Task: estimate the vdW-DF3-opt1 result for Cu3PTe4 [P-43m].
Answer: formation enthalpy 0.07 eV/atom

In the lab, Co2MnAl (alloy, Pm-3m) shows a formation enthalpy of -110.4 kJ/mol (298 K, high-temperature direct synthesis calorimetry).
Task: estimate the PBEsol result for Co2MnAl [P4/mmm].
Answer: formation enthalpy -0.32 eV/atom

Q: What does HSE06 give for AgGePSe [R3m]?
A: The formation enthalpy is -0.07 eV/atom.

Task: estimate the r2SCAN result for Sc6TaNbO2 [Fm-3m].
Answer: formation enthalpy -1.15 eV/atom

Task: estimate the PBEsol result for MoW2N3 [Cm].
Answer: formation enthalpy -0.37 eV/atom

Q: What does LDA give for Ag2In2Zr2TeSe5 [Pm] (remark: doubtful: it includes the strain energy of another functional's geometry)?
A: The formation enthalpy is -0.66 eV/atom.

Q: What does PBEsol give for HfSc2Mn3Ge3 [Amm2]?
A: The formation enthalpy is -0.60 eV/atom.

Task: estimate the HSE06 result for B3AlP2Sb2 [P3m1].
Answer: formation enthalpy 0.12 eV/atom

Q: What does PBEsol give for Ba4Pd4TeSe3 [Imm2]?
A: The formation enthalpy is -1.25 eV/atom.

Task: estimate the r2SCAN result for In5As4P [Imm2].
Answer: formation enthalpy -0.39 eV/atom

Task: estimate the PBEsol result for Ta3CN2 [P-62m].
Answer: formation enthalpy -1.01 eV/atom

Task: estimate the MACE-MPA-0 (machine-learned potential) result for IrRu [R-3m].
Answer: formation enthalpy 0.00 eV/atom

Task: estimate the HSE06 result for Ta2W2Co [I4/mmm] (remark: not the ground state).
Answer: formation enthalpy -0.18 eV/atom

In experiments on Na2ZnO2 (phase not stated), the formation enthalpy is -188 kcal/mol (298 K).
Task: estimate the LDA result for Na2ZnO2 [I4/mmm] (remark: doubtful: it includes the strain energy of another functional's geometry).
Answer: formation enthalpy -1.50 eV/atom

Q: What does HSE06 give for Ru2CdAl3 [Cmmm] (remark: doubtful: it includes the strain energy of another functional's geometry)?
A: The formation enthalpy is -0.53 eV/atom.

Task: estimate the LDA result for Al2B2P3Sb [R3m].
Answer: formation enthalpy -0.18 eV/atom

Task: estimate the PET-MAD-S 1.6 (machine-learned potential) result for Ba2Au3Pb [Pmm2].
Answer: formation enthalpy -0.74 eV/atom

Q: What does OFR2 give for VNbCSn [P-3m1] (remark: doubtful: it includes the strain energy of another functional's geometry)?
A: The formation enthalpy is -0.46 eV/atom.

Task: estimate the r2SCAN result for B2Al2PSb2As [C2].
Answer: formation enthalpy 0.02 eV/atom

Q: What does r2SCAN+D4 give for SrIn2Se4 [I422]?
A: The formation enthalpy is -1.17 eV/atom.

Q: What does TM give for Ti2Si2O7 [C2/m] (remark: doubtful: it includes the strain energy of another functional's geometry)?
A: The formation enthalpy is -2.85 eV/atom.

Q: What does SevenNet-l3i5 (machine-learned potential) give for Ta2W2Mo [I4mm]?
A: The formation enthalpy is -0.17 eV/atom.

Task: estimate the LDA result for GePb3C3Sn [Pmm2] (remark: doubtful: it includes the strain energy of another functional's geometry).
Answer: formation enthalpy 1.16 eV/atom

Q: What does SevenNet-0 (machine-learned potential) give for YRu2Cu2C [P4/mmm]?
A: The formation enthalpy is -0.13 eV/atom.